{"formula": "LiTaO3", "sg": "Cmcm", "xc": "GGA-PBEsol", "lattice constant a [Å]": 6.589, "lattice constant b [Å]": 7.527, "lattice constant c [Å]": 5.635, "density [g/cm³]": 5.606, "mean distance to the nearest neighbour [Å]": 1.903, "shortest distance from Li to its first shell of neighbours [Å]": 1.971, "experiment": "LiTaO3 (trigonal, R3c): density = 7.45 g/cm³ (single crystal, 298 K)"}
{"formula": "Ag5CuSn2", "sg": "Pm", "case": "+0.5% uniaxial strain along [100]", "xc": "GGA-PBEsol", "lattice constant a [Å]": 5.072, "lattice constant b [Å]": 4.697, "lattice constant c [Å]": 5.882, "density [g/cm³]": 9.959, "mean distance to the nearest neighbour [Å]": 2.852, "shortest distance from Sn to its first shell of neighbours [Å]": 2.830}
{"formula": "LuNbP2I2", "sg": "Pm, no. 6", "case": "+4.5% (100) biaxial strain", "xc": "PBE+D3(BJ)", "longest distance from I to its first shell of neighbours [Å]": 3.155, "strain normal to the (100) plane [%]": -2.045}
{"formula": "MnMoN2", "sg": "P-6m2, no. 187", "case": "under 6 GPa", "xc": "GGA-PBEsol", "density of states within about 0.4 eV of the Fermi level [states/eV per atom]": 0.477, "largest spin moment on one atom [μB]": 1.952}
{"formula": "NbTi3O8", "sg": "Pmm2, no. 25", "case": "+1.5% (100) biaxial strain", "xc": "r²SCAN", "longest distance from O to its first shell of neighbours [Å]": 2.070, "strain normal to the (100) plane [%]": -1.070}
{"formula": "AgSbPCl", "sg": "Amm2, no. 38", "xc": "PBE+D3(BJ)", "formation energy [eV per atom]": -0.17}
{"formula": "InAl5N6", "sg": "P3m1, no. 156", "case": "under 5 GPa", "xc": "GGA-PBEsol", "change in volume [%]": -2.511}
{"formula": "rutile VO2", "case": "under 3 GPa", "xc": "GGA-PBE", "calculated band gap [eV]": 0.00, "experiment": "VO2 (monoclinic M1, P21/c) at ambient pressure: band gap = 0.6 eV"}